Compound  Space group  Functional  Remark  Result  measured
LaGaTeO6  P-31c  DFT (r2SCAN)  -  calculated minimum direct band gap 4.24 eV; calculated band gap with SOC 4.17 eV  -
CsZn4As2P  P4/mmm  DFT (r2SCAN)  -  calculated minimum direct band gap 0.06 eV  -
rhombohedral CdZnSeS  #160  DFT (r2SCAN)  -  calculated minimum direct band gap 1.11 eV  Cd0.5Zn0.5S0.5Se0.5 (wurtzite, P63mc): band gap = 2.45 eV (film, 300 K, optical transmission)
AgScTe2  P-3m1  r2SCAN+rVV10  -  calculated minimum direct band gap 1.08 eV; calculated band gap with SOC 0.13 eV  -
Mg2Al4Si5O18  Cccm  DFT (r2SCAN)  -  calculated minimum direct band gap 5.62 eV  -
rhombohedral CuTaF6  #148  DFT (r2SCAN)  -  calculated minimum direct band gap 1.40 eV; calculated band gap with SOC 1.24 eV  -
monoclinic TeS2O8  #12  r2SCAN+rVV10  -  calculated minimum direct band gap 2.29 eV; calculated band gap with SOC 2.19 eV  -
orthorhombic CaZnO2  #62  DFT (r2SCAN)  -  calculated minimum direct band gap 2.73 eV  -
TbMnO3  Pnma  r2SCAN+U  4f levels left out  calculated minimum direct band gap 0.51 eV  smallest direct gap = 1.7 eV (single crystal, 295 K, ellipsometry)
monoclinic AgCuGeSe3  #9  DFT (r2SCAN)  -  calculated minimum direct band gap 0.15 eV  -
AgHfO(AsO4)  C2/c  DFT (r2SCAN)  -  calculated minimum direct band gap 2.48 eV; calculated band gap with SOC 2.43 eV  -
zircon-type HoAsO4  -  DFT (r2SCAN)  4f levels left out  calculated minimum direct band gap 4.82 eV  -
Co3Cr4(PO4)6  P-1  r2SCAN+U  -  calculated minimum direct band gap 2.77 eV  -
Ba5Ta2O10  Cmc21  DFT (r2SCAN)  -  calculated minimum direct band gap 3.50 eV; calculated band gap with SOC 3.43 eV  -
tetragonal Mg2FeF6  #136  r2SCAN+U  -  calculated minimum direct band gap 3.62 eV  -
tetragonal La2Ti2O5S2  #139  DFT (r2SCAN)  -  calculated minimum direct band gap 1.26 eV  -
PdGeS  Pca21  DFT (r2SCAN)  -  calculated minimum direct band gap 0.71 eV  -
triclinic Cu2InAlSe2S2  #1  DFT (r2SCAN)  -  calculated minimum direct band gap 0.92 eV  -
Al2CS  I-42d  DFT (r2SCAN)  -  calculated minimum direct band gap 2.07 eV  -
hexagonal RbCa(CO3)F  #189  DFT (r2SCAN)  -  calculated minimum direct band gap 5.01 eV  -
tetragonal Sr3GeO5  #108  DFT (r2SCAN)  -  calculated minimum direct band gap 3.48 eV  -
tetragonal Ba2Sr2As2O  #139  r2SCAN+rVV10  -  calculated minimum direct band gap 0.88 eV  -
La2MgSnO6  P21/c  DFT (r2SCAN)  -  calculated minimum direct band gap 5.05 eV; calculated band gap with SOC 4.81 eV  -
tetragonal Zn3MnSe4  #121  DFT (r2SCAN)  -  calculated minimum direct band gap 1.86 eV  -
trigonal Mg2NiO3  #164  r2SCAN+U  -  calculated minimum direct band gap 4.33 eV  -
Ba4SnS5  I4  r2SCAN+rVV10  -  calculated minimum direct band gap 2.41 eV; calculated band gap with SOC 2.05 eV  -
BaCr2(P2O7)2  P-1  r2SCAN+U  -  calculated minimum direct band gap 3.58 eV  -
trigonal LiPdGaF6  #163  DFT (r2SCAN)  -  calculated minimum direct band gap 2.59 eV  -
rhombohedral ScIn3S6  #146  DFT (r2SCAN)  -  calculated minimum direct band gap 2.02 eV  -
cubic Ba2FeUO6  #225  r2SCAN+U  -  calculated minimum direct band gap 2.85 eV; calculated band gap with SOC 1.64 eV  -
tetragonal Tl2PdCl4  #123  r2SCAN+rVV10  -  calculated minimum direct band gap 1.62 eV; calculated band gap with SOC 0.91 eV  -
Sb2Te3  P-3m1  r2SCAN+rVV10  -  calculated minimum direct band gap 0.41 eV; calculated band gap with SOC 0.00 eV  Sb2Te3 (phase not stated): band gap = 0.3 eV (approximate value, p-type)